Calculations on Zn(OH)2·H2O (Pna21) with r2SCAN+rVV10 yield an average volume per atom of 7.4 Å^3/atom.

Calculations on InF3 (R-3c) (no spin) with r2SCAN+rVV10 yield an average volume per atom of 14.0 Å^3/atom. When InF3 (R-3c) is measured, the volume is 15.19 Å³/atom (diffraction).

With PBE, we obtain for Cu3SbSe4 (I-42m) an average volume per atom of 23.4 Å^3/atom. Experiment gives Cu3SbSe4 (I-42m) a volume of 22.59 Å³/atom (diffraction).

With HSE06+D3, we obtain for Hg₅S₃ (C2) an average volume per atom of 23.9 Å^3/atom.

Calculations on trirutile WV₂O₆ with r2SCAN+rVV10 yield an average volume per atom of 10.4 Å^3/atom. Experimentally, WV2O6 (P42/mnm) has a volume of 10.55 Å³/atom (diffraction).

Calculations on ScMnLiS₃ (P6₃22) with r2SCAN+rVV10 yield an average volume per atom of 17.4 Å^3/atom.

With r2SCAN+D4, we obtain for Y₃SbSe₆ (P2₁/m) an average volume per atom of 29.2 Å^3/atom.

With r2SCAN+rVV10, we obtain for InBr3 (C2/m) an average volume per atom of 30.9 Å^3/atom. Experimentally, InBr3 (C2/m) has a volume of 30.33 Å³/atom (diffraction).

With r2SCAN, we obtain for ordered In₀.₂₅Ga₀.₂₅Al₀.₅Sb (I-4) an average volume per atom of 30.6 Å^3/atom.

Calculations on diiron silicide (Fe₂Si) (P-3m1) with r2SCAN yield an average volume per atom of 10.6 Å^3/atom.

With r2SCAN+rVV10, we obtain for In₂HgTe₂ (R-3m) an average volume per atom of 36.9 Å^3/atom.

With r2SCAN, we obtain for 2-manganese tetraphosphide an average volume per atom of 14.5 Å^3/atom. Experimentally, it has a volume of 14.61 Å³/atom (diffraction).